According to PBE, GeSi3 (space group No. 156) (+1.2% biaxial strain in the (0001) plane) has a unit-cell edge length a of 3.943 angstrom, a c of 19.26 angstrom, a volumetric mass density of 3.014 g/cc, a mean NN distance of 2.400 angstrom, a shortest center-to-vertex distance in the Si coordination polyhedron of 2.384 angstrom and a maximum first-shell Si–neighbour separation r_max of 2.437 angstrom.
According to PBE, a sheet of Fe2SSe (+1.5% uniaxial strain along a shortest lattice vector) (remark: doubtful: the k-mesh, or the interpolation on it, may be too coarse) has an E_vac − E_F of 4.5 eV.
At the EAM (force field) level, TaW2 (space group No. 69) (+0.75% biaxial strain in the (001) plane) shows a cell volume per atom of 17 Å^3/atom.
At the MACE-MPA-0 (machine-learned potential) level, CHf5N4 (space group No. 87) shows a G_H of 163.2 GPa, a Young's modulus (Voigt–Reuss–Hill average) of 412.8 GPa, a stiffness matrix element C11 of 523.7 GPa, a stiffness matrix element C12 of 175.1 GPa, a stiffness matrix element C13 of 167.7 GPa and a stiffness matrix element C33 of 564.9 GPa.
According to PBE, FeNi3 (space group No. 166) (remark: doubtful: it includes the strain energy of another functional's geometry) has a formation enthalpy of 0.0 eV atom⁻¹.
According to r²SCAN, WC-type MoN (+2.4% biaxial strain in the (0001) plane) has a lowest zone-center optical phonon frequency (negative if imaginary) of 454.2 1/cm.
At the GLLB-SC level, Ga2InN3 (space group No. 156) (+3% biaxial strain in the (0001) plane) shows an orientationally averaged effective hole mass (harmonic average) of 0.500 m₀.
According to r²SCAN, Fe5Pt (space group No. 164) (on the lattice of PtCu5) has a DOS within ~0.2 eV of E_F of 0.771 states/eV per atom, a spin polarization near the Fermi level of -65.05 % and a highest spin moment of any atom of 2.957 μ_B.
According to PBE+U, EuPd2Sn2 (space group No. 129) has a formation enthalpy of -0.7 eV atom⁻¹.
At the PET-OMat-S (machine-learned potential) level, AsCNb2 MAX phase (space group No. 194) shows a cell volume per atom of 15 Å^3/atom.
According to PBEsol, AlGa5N6 (space group No. 146) has an electron effective mass of 0.20 m₀.
At the PBEsol level, PbSeSnTe (space group No. 160) (at 3 GPa) shows a unit-cell edge length a of 4.305 angstrom, a c of 21.04 angstrom, a volumetric mass density of 7.856 g/cc, a mean NN distance of 2.991 angstrom, a shortest center-to-vertex distance in the Pb coordination polyhedron of 3.018 angstrom and a maximum first-shell Pb–neighbour separation r_max of 3.142 angstrom.
At the GFN1-xTB (tight binding) level, rock-salt NTi (space group No. 225) (+0.75% biaxial strain in the (110) plane) shows a lowest zone-center optical phonon frequency (negative if imaginary) of 263.9 1/cm.
At the PET-MAD-S 1.6 (machine-learned potential) level, CaMgS2 (space group No. 227) shows a cell volume per atom of 20 Å^3/atom.
According to LAK, CdP2Ti (space group No. 160) has an electron effective mass of 1.06 m₀.
According to PBEsol, pyrochlore In2O7Si2 (at 6 GPa) has a cell volume per atom of 9 Å^3/atom. In the lab, In2O7Si2 (C2/m) at ambient pressure shows a volume of 11.89 Å³/atom (300 K, diffraction).